Calculated properties

## 2H-Si, [11̄00], [0001] shear strain component = +4.5%
r²SCANh results
theoretical band gap: 0.94 eV
experimental value: unstrained Si (4H, P63/mmc): optical gap = 1.2 eV (single crystal)

## CsK₂I₃ (P3̄m1, trigonal)
SCAN results
theoretical band gap: 4.40 eV

## AlBP₂ (Pmn2₁, orthorhombic), uniaxial [001] strain of +1.6%
M11 results
theoretical band gap: 5.53 eV

## SnSi₂Ge₃ (P3m1, trigonal), -1.5% equibiaxial strain in (0001), other strain components zero
MS0 results
remark: doubtful: the gap is so narrow that the bands may be crossed or inverted
theoretical band gap: 0.13 eV

## half-Heusler HfRhAs
DD-r²SCANH results
theoretical band gap: 0.98 eV

## SrS₂ (C2/c, monoclinic), constrained to the CaS₂ lattice
TASK results
theoretical band gap: 1.98 eV
experimental value: SrS2 (C2/c): band gap = 2.47 eV (nanostructure, diffuse reflectance)

## Ba₂CaAu (Amm2, orthorhombic)
DFT-r2SCAN results
theoretical band gap: 0.00 eV

## cubic SrWO₃
TPSS results
theoretical band gap: 0.00 eV